compound; space group; case; theory; remark; result; lab value
Al₃Zr₁₀As₃; P-62m; -; SevenNet-0 (machine-learned potential); -; "shear modulus (Hill average) 26.34 GPa; Young's modulus (Hill average) 72.91 GPa; elastic constant C11 153.8 GPa; elastic constant C12 105.4 GPa; elastic constant C13 76.18 GPa; elastic constant C33 130.2 GPa"; -
KAuO2; Cmcm; -2% uniaxial strain along [001]; MACE-MPA-0 (machine-learned potential); -; volume 20.9 Å³/atom; unstrained KAuO2 (Pmmm): volume 15.75 Å³/atom (diffraction)
WS3; Pm-3m; +1.5% biaxial strain in the (001) plane; r²SCAN; -; "density 4.470 g/cm³; mean distance to the nearest neighbour 2.343 Å; shortest distance from S to its first shell of neighbours 2.319 Å; longest distance from S to its first shell of neighbours 2.368 Å; strain normal to the (001) plane -0.615 %"; -
Mo₂W₂S₃Se₅; Cm; biaxially strained by +2% in the (100) plane, cell otherwise fixed; r2SCAN+D3(BJ); -; "hole mass (harmonic mean over directions) 0.759 m_e; energy relative to the unstrained cell 11.84 meV/atom; mean in-plane stress, positive in tension 4.820 GPa"; -
ScGa₅N₆; Cm; -; GGA-PBEsol; doubtful; hole mass (harmonic mean over directions) 0.588 m_e; -
ferroelectric TaLiO₃; -; +1.2% (0001) biaxial strain; GGA-PBEsol; -; lowest optical phonon at the zone centre (negative if imaginary) 133.7 cm⁻¹; -
wurtzite AlN; P63mc; -1% biaxial strain in the (10-10) plane; MEAM (force field); -; volume 10.4 Å³/atom; unstrained AlN (P63mc): volume 10.43 Å³/atom (diffraction)
fcc Ir; Fm-3m; -; GGA-PBE; -; volume 14.5 Å³/atom; volume 14.15 Å³/atom (diffraction)
Al₄C₂Ge; R3m; -; LAK; -; density of states within about 0.2 eV of the Fermi level 0.218 states/eV per atom; -
Mg₄CdS₅; R3m; -; SevenNet-0 (machine-learned potential); -; elastic constant C44 17.92 GPa; -
InSb; C2/m; -; GGA-PBE; -; "lattice constant a 5.277 Å; lattice constant b 4.073 Å; lattice constant c 5.173 Å; density 7.095 g/cm³; mean distance to the nearest neighbour 3.292 Å; β of the conventional cell 95.15 °"; InSb (zincblende, F-43m): density 5.8 g/cm³ (300 K)
InBiSe₂Te; -; 2D sheet, biaxial in-plane strain ε = +0.5%; GGA-PBEsol; doubtful; ionization energy 5.76 eV; -